Simulation summary

Calculations on KCaZrTaO6 [F-43m] (at 4 GPa) with HSE06@PBE yield a calculated E_gap of 4.7 eV.
Calculations on a sheet of NbTe2 with DFT-PBEsol yield an average distance from each atom to its closest neighbor of 2.786 Å, a z_max − z_min of the atomic positions of 3.690 Å, an a-axis lattice constant of 3.616 Å and a ⟨dNN⟩ (Nb site, 6-fold coordination) of 2.786 Å.
Calculations on ZnPbGeSe₄ [I4̄] (keeping the PbZnSiSe₄ lattice) with DFT-r2SCAN yield a hole effective mass mh* harmonically averaged over directions of 0.925 m_e.
Calculations on Ag3Cu5O4 [Cm] (+3% biaxial strain in the (001) plane) with vdW-DF-cx (remark: doubtful: the gap is so narrow that the bands may be inverted) yield a hole effective mass mh* harmonically averaged over directions of 1.048 m_e.
With DFT-PBE, we obtain for TiCuCaO₄ [I4mm] an enthalpy of formation of -2.1 eV per atom.
With DFT-PBEsol, we obtain for MgSiP₂O₈ [Amm2] an enthalpy of formation of -2.4 eV per atom.
Measurements on TiC (Fm-3m) at ambient pressure find a volume of 10.13 Å³/atom (diffraction). With GFN1-xTB (tight binding), we obtain for rock salt titanium monocarbide [Fm3̄m] (at p = 4 GPa) an average volume per atom of 10 Å^3/atom.
Calculations on Al₂Ga₂PAs₃ [Cm] with DFT-r2SCAN yield a hole effective mass mh* harmonically averaged over directions of 0.216 m_e.
With AM05, we obtain for RuSi (ruthenium monosilicide) [P6₃/mmc] a density of states N(E) averaged over approximately EF ± 0.2 eV of 0.508 states/eV per atom, an average Fermi velocity of 2.393 10⁵ m/s and a ΔE (vs. P213 phase) of 305.3 meV/atom.
With DFT-PBE, we obtain for Si2N2O [Cmc21] (+2% uniaxial strain along [100], other dimensions held) a hole effective mass mh* harmonically averaged over directions of 1.998 m_e, an E_strained − E_unstrained of 4.557 meV/atom and an applied uniaxial stress (σ > 0 for tension) of 6.297 GPa.
With DFT-PBEsol, we obtain for Zn₂Cd₂S₃Se [P3m1] (+2.4% [11̄00] uniaxial strain) an average volume per atom of 23 Å^3/atom.
Calculations on Ta2O5 [Cmmm] (+3% uniaxial strain along [001]) with DFT-PBE yield a distance from tantalum to the furthest atom in its first coordination sphere of 2.219 Å and a mean transverse normal strain of -0.184 %.